Computed values

Within HSE06@PBE, SnSi3C4 [P-43m] (+1.6% uniaxial strain along [111], other dimensions held) is found to have a theoretical smallest direct gap of 2.479 eV.
Within HSE06, Al₃ScC₃ [P6₃/mmc, #194] is found to have a theoretical smallest direct gap of 2.372 eV.
Within PBEsol, AlGa₅P₄As₂ [Cm, #8] (-4.5% biaxial (100) strain at constant perpendicular cell length) is found to have a theoretical smallest direct gap of 1.406 eV.
SnGeO₂ [P4/nmm, #129] was studied in GLLB-SC, where its theoretical smallest direct gap equals 2.886 eV.
HfCaO₂F₂ [R3m, #160] (using the CaTiO₂F₂ cell parameters) was studied in PBEsol, where its theoretical smallest direct gap equals 4.705 eV.
Within PBE0@PBE, GaK₃P₂ [C2/c, #15] is found to have a theoretical smallest direct gap of 2.774 eV.
TiZrBa₂O₆ [P4/mmm, #123] (+2.4% strain along the [110] axis, no transverse cell relaxation) was studied in HSE06, where its theoretical smallest direct gap equals 3.250 eV.
Experimentally, unstrained TiBaO3 (P4mm) has a smallest direct gap of 3.05 eV (298 K, optical absorption). Within HSE06, tetragonal TiBaO₃ ([001] axis strained uniaxially by -1%) is found to have a theoretical smallest direct gap of 3.755 eV.
When unstrained GaAgS2 (I-42d) is measured, the band gap is 2.64 eV (optical absorption edge). GaAgS₂ [I4̄2d, #122] (using the AgGaSe₂ cell parameters) was studied in HSE06@PBE, where its theoretical smallest direct gap equals 1.703 eV.
HgLi₂GeO₄ [C222₁, #20] ([010] axis strained uniaxially by +3%) was studied in HSE06@PBE, where its theoretical smallest direct gap equals 2.947 eV.
When PdS (P42/m) at ambient pressure is measured, the band gap is 1.6 eV. vysotskite (PdS) [P42/m] (at 6 GPa) was studied in PBEsol (remark: doubtful: the gap is so narrow that the bands may be crossed or inverted), where its theoretical smallest direct gap equals 0.204 eV.
Al₂Ga₃As₄Sb [R3m, #160] was studied in HSE06, where its theoretical smallest direct gap equals 0.600 eV.
Within optB88-vdW, Al₄TeSe₂S [P3, #143] ((0001) plane strained biaxially by +2%) is found to have a theoretical smallest direct gap of 1.256 eV.
thortveitite (Sc2Si2O7) [C2/m] (+1% biaxial strain in the (001) plane) was studied in PBEsol, where its theoretical smallest direct gap equals 4.372 eV.
Within vdW-DF2, K5NaSe3 [P-62m] is found to have a theoretical smallest direct gap of 0.876 eV.
Ga3PAsSb [Imm2] was studied in GW (G0W0@PBE), where its theoretical smallest direct gap equals 1.012 eV.
Within PBEsol, TiHf₃O₈ [P2/m, #10] (pressure: 3 GPa) is found to have a theoretical smallest direct gap of 2.427 eV.
Mg₂Ca₂OF₆ [Pmmn, #59] was studied in HSE06@PBE, where its theoretical smallest direct gap equals 6.478 eV.
Within HSE06, an atomically thin sheet of PbO (using the SnO cell parameters) is found to have a theoretical smallest direct gap of 3.873 eV.
Within PBEsol, tetragonal perovskite RbTaO3 [P4mm] is found to have a theoretical smallest direct gap of 2.817 eV.
When unstrained Zn3P2 (P42/nmc) is measured, the band gap is 1.5 eV (300 K, direct). Within PBEsol, alpha-Zn3P2 [P42/nmc] (+1.5% biaxial strain in the (100) plane) (remark: doubtful: the gap is so narrow that the bands may be crossed or inverted) is found to have a theoretical smallest direct gap of 0.134 eV.
SnZnO₂ [P4mm, #99] (pressure: 6 GPa) was studied in rev-vdW-DF2, where its theoretical smallest direct gap equals 1.332 eV.
Within MS2, Ge3Si3N8 [C2] (-4.5% uniaxial strain along [001]) is found to have a theoretical smallest direct gap of 3.182 eV.
Within PBEsol, ZnK₄AsP [R3m, #160] ([112̄0] axis strained uniaxially by -1.5%) is found to have a theoretical smallest direct gap of 0.929 eV.
Within PBE, GaAlSb₂ [P3m1, #156] is found to have a theoretical smallest direct gap of 0.238 eV.
HfSnSi2O8 [P2] was studied in HSE06@PBE, where its theoretical smallest direct gap equals 5.459 eV.
ZnMg₅O₆ [Amm2, #38] was studied in HSE06, where its theoretical smallest direct gap equals 4.683 eV.
3R-AlCuO₂ was studied in PBE0, where its theoretical smallest direct gap equals 4.751 eV.
Experimentally, Ga2CdO4 (Fd-3m) has a band gap of 3.5 eV (powder, diffuse reflectance). Within HSE06@PBE, Ga₂CdO₄ [R3m, #160] is found to have a theoretical smallest direct gap of 3.061 eV.
Within HSE06@PBE, matlockite-type BaFCl [P4/nmm, #129] (+1% strain along the [110] axis, no transverse cell relaxation) is found to have a theoretical smallest direct gap of 6.880 eV.
In experiments on InTlSe2 (I4/mcm), the smallest direct gap is 1.36 eV (TlSe type, single crystal, forbidden direct transition, extrapolated to zero pressure, optical absorption). InTlSe₂ [I4/mcm, #140] was studied in r2SCAN, where its theoretical smallest direct gap equals 1.037 eV.
Within PBE0, Ga2B2AsPSb2 [Pm] is found to have a theoretical smallest direct gap of 0.969 eV.